Calculated properties

According to r²SCAN, TmMn6GaGe5 [I-4m2] has an atomic volume of 16.0 Å3/atom.
According to r²SCAN, La2Cr3O9 [C2/m] has an atomic volume of 11.6 Å3/atom.
At the PBE level, AuGa2Bi [P-3m1] shows an atomic volume of 23.9 Å3/atom.
According to r²SCAN, kotulskite (PdTe) [P63/mmc] has an atomic volume of 21.7 Å3/atom. Experimentally, it has a volume of 21.17 Å³/atom (diffraction).
According to PBE, MgAl2S4 (magnesium thioaluminate) [I-4] has an atomic volume of 22.6 Å3/atom. In experiments on MgAl2S4 (Pnma), the volume is 19.10 Å³/atom (diffraction).
At the HSE06+D3 level, CsTlO2 [R-3m] shows an atomic volume of 17.4 Å3/atom.
According to r2SCAN+U, BaMoO3 [C2/c] has an atomic volume of 14.1 Å3/atom.
At the r2SCAN+U+rVV10 level, VF4 (vanadium tetrafluoride) [I4/mmm] shows an atomic volume of 11.7 Å3/atom. In experiments on VF4 (P21/c), the volume is 12.83 Å³/atom (diffraction).